| compound | space group | case | method | remark | result | observed |
|---|---|---|---|---|---|---|
| As3Ga3N4Sb2 | P3m1, no. 156 | at 3 GPa | rVV10 | - | volume 17.0 Å³ per atom | - |
| rock-salt TiC | Fm-3m | +0.75% biaxial strain in the (001) plane | GFN1-xTB (tight binding) | without LO-TO splitting | highest zone-center phonon 397 cm⁻¹ | - |
| HfZrCN | P4/mmm, no. 123 | - | GGA-PBEsol | - | elastic constant C13 104.3 GPa; elastic constant C33 584.4 GPa; elastic constant C44 172.5 GPa; Poisson's ratio (Hill average) 0.203; longitudinal speed of sound in a polycrystal 7.138 km/s; transverse speed of sound in a polycrystal 4.358 km/s | - |
| BiSbTe3 | Pmc21 | - | PET-OMAD-S+D3(BJ) (machine-learned potential) | without LO-TO splitting | highest zone-center phonon 155 cm⁻¹ | BiSbTe3 (alloy, R-3m): highest zone-centre phonon = 155.5 cm⁻¹ (Raman) |
| ScRuFe2O6 | R3, no. 146 | - | rSCAN | - | density of states within about 0.2 eV of the Fermi level 0.386 states/eV per atom; spin polarisation near the Fermi level -99.50 %; largest spin moment on one atom 3.875 μB | - |
| Nb2TiVS8 | Cm, no. 8 | - | GGA-PBEsol | - | magnetic moment 0.08 μB per atom | - |
| InAgSi2O6 | I-42m, no. 121 | - | GW (G₀W₀@PBEsol) | - | calculated band gap 1.76 eV | - |
| WMo | Cmmm | +2% biaxial strain in the (100) plane, other dimensions held | r²SCAN | doubtful: it includes the strain energy of another functional's geometry | energy relative to the unstrained cell 4.841 meV/atom | - |